Cs₂TiF₆ in P-3m1 was studied in r2SCAN+rVV10, where its mean atomic volume equals 17.8 Å³ per atom. Experiment gives it a volume of 18.59 Å³/atom (295 K, diffraction).
Within r2SCAN, LiTaS₃ in R3c is found to have a mean atomic volume of 19.2 Å³ per atom.
Ti₂O in R-3m was studied in r2SCAN, where its mean atomic volume equals 12.1 Å³ per atom.
Rb₂PbCl₆ in Fm-3m was studied in r2SCAN+rVV10, where its mean atomic volume equals 28.9 Å³ per atom. Experiment gives it a volume of 29.63 Å³/atom (diffraction).
orthorhombic perovskite RbNbO₃ was studied in HSE06, where its mean atomic volume equals 13.9 Å³ per atom. In experiments on RbNbO3 (Amm2), the volume is 13.63 Å³/atom (300 K, diffraction).
Within r2SCAN, CuBe₂B in Fm-3m is found to have a mean atomic volume of 8.1 Å³ per atom.
Within r2SCAN, TaSeS in P6₃mc is found to have a mean atomic volume of 21.6 Å³ per atom.
Within HSE06+D3, Ba₂O(CN₂) in R-3m is found to have a mean atomic volume of 19.7 Å³ per atom.
Within r2SCAN+U, Li₂Ni₂TiO₅ in C2 is found to have a mean atomic volume of 8.8 Å³ per atom.
LiYS₂ in R-3m was studied in r2SCAN+rVV10, where its mean atomic volume equals 20.1 Å³ per atom.
LuTiO₃Cl in C2/m was studied in r2SCAN, where its mean atomic volume equals 14.5 Å³ per atom.
AcSn₂ in Cmcm was studied in PBE, where its mean atomic volume equals 33.3 Å³ per atom.